Compound	Symmetry	Case	Theory	Remark	Result	experiment
NiAgPt₂Si₄	Pm	(001) biaxial strain, ε = +3%	r2SCAN	-	maximum first-shell bond length around nickel 3.033 angstrom; strain along the (001) plane normal -2.914 %	-
ordered BiSe₁.₇₅S₀.₂₅	Cm	uniaxial strain ε = -1.6% along [010]	r2SCAN+D3(BJ)	-	calculated smallest direct gap 1.020 eV	-
RuIr₃Te₈	R-3	-	revTPSS	-	electronic DOS in a window of about ±0.4 eV centered on the Fermi energy 0.622 states/eV per atom	-
NiPtCo₂	P4/mmm	(001) biaxial strain, ε = -2.4%	PBEsol	-	average volume per atom 11 Å^3/atom	-
FeO₄	C2/c	under an applied pressure of 1.5 GPa	HSE06+D3	doubtful: two programs disagree under rev-vdW-DF2	calculated band-gap energy 1.8 eV	-
CoAlGe	P4/nmm	-	PBEsol	-	average volume per atom 15 Å^3/atom	-
Mo₆CoNb₂	C2/m	-	PBEsol	-	theoretical density 9.892 g cm⁻³; mean NN distance 2.685 angstrom; lattice parameter a 12.94 angstrom; b-axis length 4.434 angstrom; cell parameter along the c axis 5.158 angstrom; β (conventional cell) 111.5 °	-
C₆H₁₄O₅	C2	under an applied pressure of 3 GPa	r2SCAN+D3(BJ)	-	lattice parameter a 10.35 angstrom; b-axis length 7.075 angstrom; cell parameter along the c axis 4.789 angstrom; theoretical density 1.647 g cm⁻³; mean NN distance 1.049 angstrom; shortest bond length from H to its first coordination sphere 0.990 angstrom	C6H14O5 (C2): a = 10.675, b = 7.35, c = 5.197 Å (on the paper's own axes)